LDA predicts that LiMnAu₂ intermetallic (space group Fm-3m) has a magnetic moment per atom of 0.98 μB/atom.
PET-OMat-S (machine-learned potential) gives Nb₂Ru₇ intermetallic (space group C2/m) a lowest optical phonon frequency at Γ (imaginary shown as negative) of 26.02 cm-1.
rVV10 gives C₃S₈ (space group P-1) (at 6 GPa) a volume of 16.8 Å³/atom. Experimentally, C3S8 (P-1) at ambient pressure has a volume of 20.98 Å³/atom (diffraction).
HSE06+D3(BJ) gives SOI₂ (space group P2₁/m) (in the unit cell of SOBr₂) a calculated lowest direct band-gap energy E_dir of 1.682 eV.
SOGGA predicts that thallium iridium chromium oxide (TlIrCrO₆) (space group P312) (remark: doubtful) has a density of states N(E) averaged over approximately EF ± 0.2 eV of 0.613 states/eV per atom, a spin polarization P close to the Fermi level of 27.74 % and a maximum local spin moment of 1.573 Bohr magnetons.
PET-OMat-S (machine-learned potential) predicts that zirconium indium nitride (Zr₃InN) (space group Pm-3m) (uniaxially strained by -1% along [001]) has a strain energy per atom of 0.386 meV atom⁻¹ and a σ_uniaxial (tensile > 0) of -0.702 GPa.
PBEsol gives rubidium tungsten oxide (Rb₄WO₅) (space group I4) a static relative permittivity of 8.3.
EAM (force field) gives CoPdFe (space group Imm2) a volume of 12.7 Å³/atom.
PBEsol gives CdSc₄Ir₂ intermetallic (space group R-3m) a C33 of 165.4 GPa, a C44 of 44.88 GPa, a Poisson's ratio (Voigt–Reuss–Hill average) of 0.371, a longitudinal wave velocity of the polycrystalline aggregate of 4.404 km s⁻¹, a transverse sound velocity vt of the polycrystalline aggregate of 1.994 km s⁻¹ and a Debye temperature derived from elastic moduli of 249.7 K.
r²SCAN+rVV10 gives NiAu₄ intermetallic (space group I4/mmm) a volume of 15.8 Å³/atom.
SevenNet-0 (machine-learned potential) predicts that niobium tungsten titanium carbide (Nb₃WTi₂C₆) (space group C2/m) has a volume of 10.9 Å³/atom.
r2SCAN predicts that Mg₃Pt₂Cd₂ intermetallic (space group R-3m) has a bulk elastic modulus of 90 GPa.
rVV10 predicts that C₁₆H₄Cl₄N₄ (space group P-1) (at 1.5 GPa) (remark: doubtful) has a hole effective mass (harmonic mean over directions) of 1.408 m0.
r2SCAN gives Cs₂GeCl₂At₂ (space group I4/mmm) a C13 of 4.79 GPa, a C33 of 26.47 GPa, a C44 of 2.22 GPa and a Poisson's ratio (Voigt–Reuss–Hill average) of 0.317.
PBEsol+DMFT predicts that Sc₄CoAg₃ intermetallic (space group P4/mmm) (uniaxially strained by +3.6% along [001]) has a largest local d moment surviving at long times in the paramagnet of 0.325 Bohr magnetons, a maximum instantaneous local moment of a d shell of 1.461 Bohr magnetons and a mass enhancement m*/m of 1.152.
M06-SX predicts that SrGeS₂ (space group P4/mmm) has an effective mass of electrons of 0.18 m0.
LDA (VWN) predicts that Pt₂Cu₄Al₉ intermetallic (space group P-3m1) has a density of states N(E) averaged over approximately EF ± 0.4 eV of 0.247 states/eV per atom.
TASK predicts that vanadium molybdenum oxide (V₂MoO₈) (space group Cmm2) has a hole effective mass (harmonic mean over directions) of 1.993 m0.
r²SCAN+D3(BJ) gives titanium molybdenum sulfide (TiMo₂S₈) (space group P-3m1) (at 1 GPa) a unit-cell edge length a of 7.044 Å, a cell parameter along the c axis of 5.781 Å, a crystallographic density Dx of 3.317 g/cc, a mean nearest-neighbor separation of 2.186 Å, a shortest Ti–neighbor distance in the first coordination shell of 2.387 Å and a longest Ti bond length in the first coordination shell of 2.387 Å.
PBEsol predicts that strontium tin hydride (Sr₂SnH₈) (space group C2/m) ((001) plane strained biaxially by -2%) has a strain energy per atom of 2.838 meV atom⁻¹ and an avg. in-plane stress (+ = tension) of -1.333 GPa.
PBEsol gives indium bismuth antimonide (In₂Bi₃Sb) (space group P-6m2) (remark: doubtful: the k-mesh, or the interpolation on it, may be too coarse) a density of states N(E) averaged over approximately EF ± 0.2 eV of 0.557 states/eV per atom.
rVV10 predicts that C6H11AuCl2S3 (space group P212121) (+2% uniaxial strain along [001]) has an effective mass of electrons of 1.81 m0.
PET-OMat-S (machine-learned potential) predicts that hafnium tantalum fluoride (HfTaF₆) (space group Fm-3m) (remark: without LO-TO splitting) has a highest Γ-point phonon frequency of 534 cm-1.
r²SCAN+D3(BJ) gives InBiSb2S3Te3 (space group Pm) an effective mass of electrons of 0.23 m0.
AM05+SOC predicts that Ru₃Ga intermetallic (space group Pm-3m) has a calculated energy band gap of 0.00 eV.
v2-sregTM predicts that scandium germanide (ScGe₂) (space group Cmcm) (shear strain of +2.25% between the [100] and [001] directions) has a density of states N(E) averaged over approximately EF ± 0.2 eV of 0.395 states/eV per atom.
PBEsol gives Yb₄P₂O (space group I4/mmm) a bulk elastic modulus of 77 GPa.
r2SCAN gives ordered In₀.₆₂₅Al₀.₃₇₅P₀.₁₂₅Sb₀.₈₇₅ (space group Pmm2) a crystallographic density Dx of 5.047 g/cc, a mean nearest-neighbor separation of 2.679 Å, a unit-cell edge length a of 4.464 Å, a b-axis length of 8.968 Å, a cell parameter along the c axis of 12.64 Å and an average In-site bond length (4 nearest neighbors) of 2.789 Å.
r2SCAN gives Hf₂MoIn intermetallic (space group P4/mmm) a C13 of 100.1 GPa, a C33 of 167.0 GPa, a C44 of 66.99 GPa, a Poisson's ratio (Voigt–Reuss–Hill average) of 0.302, a longitudinal wave velocity of the polycrystalline aggregate of 4.255 km s⁻¹ and a transverse sound velocity vt of the polycrystalline aggregate of 2.265 km s⁻¹.
PBEsol predicts that Ni3In (space group P63/mmc) (+4.5% biaxial strain in the (0001) plane) has a density of states N(E) averaged over approximately EF ± 0.2 eV of 1.103 states/eV per atom, a spin polarization P close to the Fermi level of -23.95 %, a maximum local spin moment of 0.134 Bohr magnetons, a strain energy per atom of 38.45 meV atom⁻¹ and an avg. in-plane stress (+ = tension) of 9.865 GPa.
SCAN gives VPt₃ intermetallic (space group Pmmn) (remark: doubtful: it includes the strain energy of another functional's geometry) a formation enthalpy of -0.60 eV/atom. Experiment gives VPt3 (I4/mmm) a formation enthalpy of -110 kJ/mol (direct synthesis calorimetry at 1473 K).
HSE12s gives WSBr4 (space group P-1) a strong-absorption onset (α = 10 μm⁻¹) of 2.324 eV, a reflectivity at 589 nm of 25.62 %, an index of refraction at 589 nm of 3.049, an imaginary refractive index (589 nm) of 0.037, an index of refraction at 193 nm of 1.790 and an imaginary refractive index (193 nm) of 0.803.